## YPd₂Sn, film with its surfaces parallel to the (110) planes, thickness ~7 Å, Rh replacing the outermost Pd atoms
hybrid DFT (HSE06) results
theoretical band gap: 0.00 eV

## CeAl, film with its surfaces parallel to the (110) planes, thickness ~9 Å, La replacing the outermost Ce atoms
rVV10 results
theoretical band gap: 0.00 eV

## In₄SnTe₅ (I4/mmm), (100) facet, 8.8 Å thick film
WC results
theoretical band gap: 0.00 eV

## Hf₃Au₂CuAl₃ (P-62m), (10-10) facet, 5.8 Å thick film
HISS results
theoretical band gap: 0.00 eV

## Li₂Pb₂S₃ (C2/m)
DFT (LDA) results
remark: doubtful: it relaxed to a cell whose proportions differ from the given one's by over 8%
theoretical band gap: 0.35 eV

## La5Ir2Zn5 (C2/m), (100) surface, 17.2 Å film
r²SCAN+D3(BJ)-ATM results
theoretical band gap: 0.00 eV

## MgMo₂Si₂ (P4/mbm), (100) facet, 6.6 Å thick film
DFT-PBEsol results
theoretical band gap: 0.00 eV

## ilmenite-type nickel titanium trioxide, (11-20) facet, 10.0 Å thick film
hybrid DFT (HSE06) results
remark: not the ground state
theoretical band gap: 3.56 eV

## cubic zinc dioxide
HSE12 results
theoretical band gap: 5.07 eV
observed: ZnO2 (Pa-3): band gap 4.6 eV (nanostructure, optical absorption)

## AgF (P63/mmc), (10-10) surface, 10.6 Å film
hybrid DFT (HSE06) results
remark: doubtful
theoretical band gap: 1.17 eV
observed: bulk AgF (Fm-3m): band gap 2.8 eV (4.8 K)

## MgBeZn2O4 (I-42m)
hybrid DFT (HSE06) results
theoretical band gap: 3.96 eV

## Ba₂CaGeTe₄ (P2/m)
hybrid DFT (HSE06) results
theoretical band gap: 2.26 eV